Computed values

Formula & Symmetry & System & experiment & Theory & Remark & Result \\
\hline
SnSiC2 & P3m1 & (11-20) surface, 5.0 Å film & - & PET-OMAD-S (machine-learned potential) & - & surface energy 1.86 J/m² \\
SnO2 & - & substitutional indium impurity at the tin site in a sheet, dopant: In, 25% & - & r²SCAN & - & net spin moment of the cell 1 μB; largest spin moment on one atom 0.148 μB \\
SrAgSeF & P4/nmm & (100) surface, 6.3 Å film & - & GGA-PBE & - & ionization energy 3.65 eV \\
rock salt GaP & - & - & GaP (sphalerite, F-43m): band gap 2.24 eV (298 K) & LDA & - & calculated band gap 0.00 eV \\
α-PtO2 & P-3m1 & 2D sheet, 1 ML & - & PBE+D3(BJ) & - & ionization energy 7.00 eV \\
trigonal Ge2Sb2Se5 & P-3m1 & 2D sheet, 2L & - & r2SCAN+rVV10 & - & cleavage energy 0.30 J/m² \\
InGaZnO4 & R3m & neutral Ga-on-In antisite, 28-atom cell & undoped InGaZnO4 (R-3m): band gap 3.27 eV (powder, optical gap) & HSE06@PBE & - & calculated widest gap near the Fermi level 2.982 eV; calculated gap between filled and empty levels 2.982 eV \\
tungstenite (WS2) & P63/mmc & substitutional tantalum impurity at the tungsten site, 1/8 substitution & - & r2SCAN+D3(BJ) & - & substitution energy -0.80 eV \\
hexagonal ordered NiP0.5As0.5 & P-6m2 & - & - & GGA-PBEsol & - & bulk modulus 170 GPa \\
tetragonal TaHfC2 & P4/mmm & - & - & MACE-MPA-0 (machine-learned potential) & - & bulk modulus 329 GPa \\
SnSi & Pmma & (100) surface, 4.2 Å film, hydrogen-capped & - & PBE+D3(BJ) & - & electron affinity 3.23 eV \\
rhombohedral AlTi3O6 & R3 & - & - & MACE-MPA-0 (machine-learned potential) & - & shear modulus (Hill average) 58.82 GPa; Young's modulus (Hill average) 161.2 GPa; highest zone-centre vibration of the computed cell 612.9 cm⁻¹; energy of mixing from Al2O3 and Ti2O3 in the R-3c structure 58.85 meV/atom; Poisson's ratio (Hill average) 0.370; longitudinal speed of sound in a polycrystal 8.098 km/s \\
Nb2C & P-3m1 & (10-10) surface, 13.5 Å film & - & GGA-PBEsol & - & density of states within about 0.2 eV of the Fermi level 0.644 states/eV per atom \\
CaF2-type CoSi2(111) & - & film thickness 15.3 Å & - & PW91 & doubtful: it includes the strain energy of another functional's geometry & surface energy 1.40 J/m² \\
tetragonal Si5C & I-4m2 & substitutional cobalt impurity at the silicon site (site 2 of 3), 1/45 substitution & - & GFN1-xTB (tight binding) & - & density of states within about 0.4 eV of the Fermi level 0.193 states/eV per atom \\
monoclinic AuPt3La2Si4 & C2 & substitutional aluminum impurity at the silicon site (site 1 of 2), 1/12 substitution & - & GGA-PBE & doubtful: it includes the strain energy of another functional's geometry & substitution energy -0.38 eV \\
orthorhombic NiPd(100) & Pmmn & film thickness 8.1 Å & - & vdW-DF-cx & doubtful: it includes the strain energy of another functional's geometry & surface energy 2.44 J/m² \\
α-quartz SiO2(0001) & - & film thickness 7.3 Å & SiO2 (amorphous): ionisation energy 9.4 eV & r²SCAN & - & ionization energy 8.78 eV \\
monoclinic Al2Cu2Pt(001) & C2/m & film thickness 13.4 Å & - & r²SCAN & - & density of states within about 0.2 eV of the Fermi level 0.262 states/eV per atom \\
tetragonal Mn2LaSi2(101) & I4/mmm & film thickness 7.4 Å & - & LDA & - & magnetic moment 0.90 μB per atom \\
Cd3Zn2S3TeSe & P1 & - & - & GGA-PBEsol & - & volume 24.6 Å³ per atom \\
tetragonal Ga2InP3 & I-4m2 & - & - & GGA-PBEsol & - & volume 21.8 Å³ per atom \\
trigonal ordered AlP0.5As0.5 & P3m1 & neutral arsenic vacancy, (0001)-oriented, in-plane biaxial strain of +1.2%, supercell size 36 atoms & - & HSE & - & largest spin moment on one atom 0.118 μB \\
monoclinic Mo2WTaN4 & P2/m & neutral tungsten-on-molybdenum antisite defect (site 1 of 2), 32-atom host supercell & - & r²SCAN & - & mean outward shift of the defect site's first shell of neighbours -0.017 Å; largest shift of a host atom 0.023 Å \\